DFT results

With r²SCAN, we obtain for NaInCl$_{4}$ (I$\bar{4}$) (remark: doubtful) a lattice constant c of 7.308 Å.
With HSE06+D3, we obtain for SbF$_{3}$ (Ama2) (remark: doubtful: two programs disagree under rVV10) a lattice constant c of 5.015 Å. Experiment gives it a = 7.26, b = 7.46, c = 4.95 Å (diffraction, on the paper's own axes).
Calculations on Sb$_{4}$AlNAs$_{4}$ (I$\bar{4}$) (-1% [110] uniaxial strain) with r²SCAN yield a lattice constant c of 7.295 Å, a density of 5.536 g/cm³, a mean distance to the nearest neighbour of 2.347 Å, a shortest distance from As to its first shell of neighbours of 2.448 Å, a longest distance from As to its first shell of neighbours of 2.687 Å and a mean transverse strain of 0.274 %.
Calculations on BSF (R3m) with r2SCAN+D3(BJ) (remark: doubtful: two programs disagree under rev-vdW-DF2) yield a lattice constant c of 14.93 Å.
Calculations on HP-Bi$_{2}$O$_{3}$ (+0.8% biaxial strain parallel to (10$\bar{1}$0)) with r²SCAN yield a lattice constant c of 6.136 Å, a density of 9.520 g/cm³, a mean distance to the nearest neighbour of 2.120 Å, a shortest distance from Bi to its first shell of neighbours of 2.113 Å, a longest distance from Bi to its first shell of neighbours of 2.433 Å and a strain normal to the (10-10) plane of -0.307 %. When unstrained Bi2O3 (α, P21/c) is measured, the density is 9.4 g/cm³ (X-ray density).
Calculations on Cs$_{2}$PbS$_{2}$O$_{8}$ (R$\bar{3}$m) with r²SCAN (remark: doubtful: two programs disagree under PBEsol) yield a lattice constant c of 23.19 Å.
Calculations on beta-Sn (+0.8% biaxial strain parallel to (100)) with r²SCAN yield a lattice constant c of 3.231 Å, a density of 7.094 g/cm³, a mean distance to the nearest neighbour of 3.043 Å, a shortest distance from Sn to its first shell of neighbours of 3.043 Å, a longest distance from Sn to its first shell of neighbours of 3.231 Å and a strain normal to the (100) plane of -0.816 %. In the lab, unstrained Sn (A5, I41/amd) shows a density of 7.3 g/cm³ (298 K). In the lab, unstrained Sn (body-centred tetragonal, I41/amd) shows a = 5.832, c = 3.181 Å (298 K).
With HSE06, we obtain for rhombohedral LiNbO$_{3}$ (R3c) (+0.5% biaxial strain parallel to (11$\bar{2}$0)) a lattice constant c of 13.91 Å, a density of 4.632 g/cm³, a mean distance to the nearest neighbour of 1.905 Å, a shortest distance from Li to its first shell of neighbours of 2.062 Å, a longest distance from Li to its first shell of neighbours of 2.249 Å and a strain normal to the (11-20) plane of -0.301 %. In the lab, unstrained LiNbO3 (R3c) shows a = 5.148, c = 13.848 Å (powder XRD). In the lab, unstrained LiNbO3 (point group 3m, R3c) shows a density of 4.7 g/cm³ (single crystal).